Calculated properties

r2SCAN+U+rVV10 gives NiV(OH)6 [R3] a formation energy per atom of -1.4 eV/atom. r2SCANh gives CaGeO₃ [C2/c, no. 15] a formation energy per atom of -2.5 eV/atom. In the lab, CaGeO3 (P-1) shows a formation enthalpy of -1280 kJ/mol, or -2.66 eV/atom (298 K, thermochemical tables). r2SCAN+U predicts that Na₃PbCr₃O₈ [R3̄m, no. 166] has a formation energy per atom of -2.0 eV/atom. r2SCAN+rVV10 predicts that NbBr5 [C2/m] has a formation energy per atom of -1.0 eV/atom. Experimentally, NbBr5 (phase not stated) has a formation enthalpy of -556.2 kJ/mol (298 K). DFT-r2SCAN predicts that IrBe [Pm3̄m, no. 221] has a formation energy per atom of -0.6 eV/atom. DFT-r2SCAN predicts that BaRh₃Pb₆ [Cmcm, no. 63] has a formation energy per atom of -0.3 eV/atom. DFT-r2SCAN predicts that PtPb [P63/mmc] has a formation energy per atom of -0.3 eV/atom. In the lab, it shows a formation enthalpy of -69.39 kJ/mol, or -0.3596 eV/atom (high-temperature direct synthesis calorimetry). r2SCAN+rVV10 predicts that BeGaAsTe [P3m1, no. 156] has a formation energy per atom of -0.4 eV/atom. DFT-r2SCAN predicts that HoNi₂Ge₂ [I4/mmm, no. 139] has a formation energy per atom of -0.7 eV/atom. PBE+U gives Mn₂GeRuO₆ [R3, no. 146] a formation energy per atom of -1.8 eV/atom. DFT-PBE predicts that NdAuGe [P6₃mc, no. 186] has a formation energy per atom of -0.8 eV/atom. r2SCAN+rVV10 predicts that Rb₂TaCl₆ [I4/mmm, no. 139] has a formation energy per atom of -2.0 eV/atom. Experimentally, Rb2TaCl6 (phase not stated) has a formation enthalpy of -1669 kJ/mol (single crystal, 298 K).